Computed values

| formula | space group | system | theory | result | expt. |
|---|---|---|---|---|---|
| HoErOs4 | P63mc | (10-12) surface | r2SCAN+rVV10 | specific surface energy 2.62 J/m² | - |
| BiHg$_4$K$_{24}$AsTe$_{10}$ | #160 | - | r2SCAN+rVV10 | heat of formation -0.99 eV atom⁻¹ | - |
| SbAsTe$_2$S | #14 | - | HSE06+D3 | calculated E$_g$ 0.64 eV | - |
| Zn$_{10}$Mg$_{10}$Ge$_2$Si$_{18}$AsN$_{39}$ | #1 | v$_\text{Zn}^{0}$ | r2SCAN | M$_{tot}$(with vacancy) − M$_{tot}$(pristine) 0.00 μ_B | - |
| HgAgTeI(001) surface | #51 | - | r2SCAN+rVV10 | specific surface energy 0.27 J/m² | - |
| Lu$_3$La$_2$Na | #164 | - | PBEsol | total magnetic moment per atom 0.00 μB/atom | - |
| LaC | #139 | - | r2SCAN+rVV10 | heat of formation 0.23 eV atom⁻¹ | - |
| MgAl2O4 | I41/amd | - | r2SCAN | heat of formation -3.21 eV atom⁻¹ | MgAl2O4 (Fd-3m): formation enthalpy = -548.76 kcal/mol (298 K) |
| TaBiCaSrO$_6$ | #4 | - | HSE06 | calculated min. direct gap 3.92 eV; calculated E$_g$ (with SOC) 3.31 eV | - |
| lithium tungstate (Li$_2$WO$_4$) | #82 | - | r2SCAN | bulk modulus B$_0$ 35 GPa | - |
| Tl$_2$Si$_2$Se$_5$ | #63 | - | r2SCAN | heat of formation -0.56 eV atom⁻¹ | - |
| Ti6N5 | C2/m | (10-1) surface | PBEsol | work function Φ 3.07 eV | - |
| AlTi$_3$B$_4$N$_2$(10$\bar{1}$7) surface | #194 | - | r2SCAN | specific surface energy 2.79 J/m² | - |
| CdCuLiSiSe$_2$S$_2$ | #5 | - | r2SCAN+rVV10 | volumetric mass density 4.22 g/cc; decomposition energy (negative if stable) 17 meV per atom; cohesive energy 3.72 eV atom⁻¹ | - |
| bismuth scandate (BiScO$_3$) | #62 | - | r2SCAN | mean atomic volume 13.8 Å³ per atom | BiScO3 (C2): volume = 13.73 Å³/atom (diffraction) |
| Ga$_2$Os$_3$Sb$_5$ | #217 | - | r2SCAN+rVV10 | shear modulus μ 104 GPa; Young's modulus E 253 GPa | - |
| Mo$_2$N$_3$ | #194 | - | r2SCAN+rVV10 | volumetric mass density 8.05 g/cc; decomposition energy (negative if stable) 99 meV per atom; cohesive energy 5.75 eV atom⁻¹; N(E$_F$) 0.28 per eV per atom | - |
| Sr5Nb2O10 | C2221 | - | r2SCAN | volumetric mass density 4.95 g/cc; decomposition energy (negative if stable) 46 meV per atom; cohesive energy 6.07 eV atom⁻¹ | - |
| Pd$_3$Hf | #194 | - | r2SCAN | heat of formation -0.85 eV atom⁻¹ | - |
| CoVB$_3$(010) surface | #63 | spin polarisation off | PBEsol | work function Φ 5.16 eV | - |
| MgInSbTe | Pmn21 | - | r2SCAN+rVV10 | heat of formation -0.56 eV atom⁻¹ | - |
| CaLi$_2$O$_2$ | #194 | - | DD-r2SCANH | calculated E$_g$ 7.55 eV | - |
| Sn$_3$SiO$_{12}$P$_2$ | #1 | - | HSE06 | calculated min. direct gap 5.27 eV; calculated E$_g$ (with SOC) 5.11 eV | - |
| Rb3MnRh2Sn4O14 | P-1 | - | HSE06 | calculated min. direct gap 3.05 eV | - |